Calculated properties

We ran r2SCAN on orthorhombic SrMgGe3 (space group Cmcm, #63) and found that its formation energy from the elements is -0.35 eV/atom.
When O-site N (4-fold site) in orthorhombic silver potassium carbonate (space group Ibca, #73) (1-in-12 replacement) is calculated with r2SCAN, the substitution energy is 3.94 eV.
When orthorhombic PbTe2(001) (space group Pnnm, #58) (7.1 Å slab) is calculated with r2SCAN, the surface formation energy is 0.28 J m-2.
We ran PBEsol on monoclinic Ca3Ir2Ge4(010) (space group C2/m, #12) (8.6 Å slab) and found that its E_vac − EF is 3.98 eV.
We ran PBEsol on rhombohedral SrIrNiZn (space group R3m, #160) and found that its ΘD (elastic) is 244.4 K.
When the (100) surface of Al2BAs3 (space group I-4m2) (5.6 Å film) is calculated with SCAN+rVV10 (remark: doubtful), the E_vac − EF is 5.24 eV.
When W2MoGe3Si3 (space group I4mm) is calculated with PET-OMAD-S (machine-learned potential), the lowest Γ-point phonon frequency excluding acoustic modes (imaginary reported as negative) is 94.71 cm^-1.
When the (101) surface of HfTa4Si3 (space group I4/mcm) (11.3 Å film) is calculated with r2SCAN+SOC (remark: doubtful: it includes the strain energy of another functional's geometry), the surface formation energy is 2.09 J m-2.
We ran SevenNet-0 (machine-learned potential) on O-site S in cubic rhenium(VI) oxide (1-in-24 replacement) and found that its substitution energy is 3.15 eV.
When Ta-site Ir (3-fold site) in trigonal Ba5Ta4O15 (space group P-3m1, #164) (1-in-4 replacement) is calculated with PBEsol, the net spin magnetic moment per cell is 2 μB.
We ran PBEsol on Cu3NiAl6 (space group Amm2) and found that its formation energy from the elements is -0.21 eV/atom.
When Ag-site Cd (site 1 of 2) in monoclinic CaAg6In6 (space group C2/m, #12) (1-in-12 replacement) is calculated with r2SCAN, the density of states N(E) averaged over approximately EF ± 0.4 eV is 0.309 states/eV per atom.
We ran HSE06 on rhombohedral YCd2BiO6 (space group R3, #146) (remark: doubtful) and found that its computed largest gap near EF is 2.581 eV.
When a neutral Fe vacancy in FeCo7 (space group Fm-3m) (32-atom cell) is calculated with r2SCAN, the mean radial displacement of the defect's first coordination shell (positive outward) is -0.054 angstrom and the displacement d_max of the most displaced host atom is 0.054 angstrom.
We ran PBEsol on triclinic In6AlSb7 (space group P1, #1) and found that its length of lattice vector a is 6.467 angstrom, its b-axis lattice constant is 7.917 angstrom and its c lattice constant is 10.23 angstrom.
We ran LDA on monoclinic Ti8Si2CN3 (space group Cm, #8) and found that its cell volume per atom is 11.7 Å3/atom.
We ran vdW-DF-C09 on Mn3Ge (space group R-3m) and found that its density of states N(E) averaged over approximately EF ± 0.4 eV is 1.243 states/eV per atom, its DOS spin polarization near EF is -14.72 % and its maximum site-projected spin moment is 2.375 μB. Measurements on Mn3Ge (P63/mmc) find an ordered moment of 2.2 μB (for Mn, give or take 0.1, at 10 K, by polarised neutron diffraction, on a single crystal).
When hexagonal YCu3Ga2 (space group P63/mmc, #194) is calculated with PET-OMAD-S (machine-learned potential), the elastic stiffness constant C44 is 37.48 GPa, the Voigt-Reuss-Hill Poisson ratio ν_VRH is 0.335, the isotropic aggregate VP is 4.392 km/s, the transverse wave speed cT in a polycrystalline solid is 2.186 km/s and the ΘD (elastic) is 292.0 K.
When cubic CaYAuSn (space group F-43m, #216) is calculated with optB88-vdW (remark: doubtful: it includes the strain energy of another functional's geometry), the formation energy from the elements is -0.80 eV/atom.
We ran PBEsol on monoclinic BiAs3Se6 (space group P21/m, #11) and found that its minimum atomic pair distance r_min is 2.437 angstrom.
When Te-site Br (site 8 of 8) in triclinic TiHf2NbTe8 (space group P1, #1) (1-in-16 replacement) is calculated with PET-OMAD-S (machine-learned potential) (remark: doubtful: it includes the strain energy of another functional's geometry), the substitution energy is -0.64 eV.
When hexagonal SrZnSi(11-20) (space group P63/mmc, #194) (6.4 Å slab) is calculated with HSE06 (remark: doubtful: it includes the strain energy of another functional's geometry), the surface formation energy is 1.07 J m-2.
When W4PtCuAl10 (space group I4/mmm) is calculated with PBEsol, the density of states N(E) averaged over approximately EF ± 0.4 eV is 0.356 states/eV per atom, the G_VRH is 96.16 GPa, the aggregate Young's modulus Y (VRH) is 242.5 GPa, the elastic stiffness constant C11 is 350.1 GPa, the elastic stiffness constant C12 is 80.42 GPa and the elastic stiffness constant C13 is 89.73 GPa.
We ran optB86b-vdW on Sn-site Sb (next to 5 Se and 1 Te) in monoclinic Sn2Se3Te (space group Pm, #6) (1-in-8 replacement) and found that its computed energy of the lowest unoccupied state relative to the highest occupied state is 0.000 eV.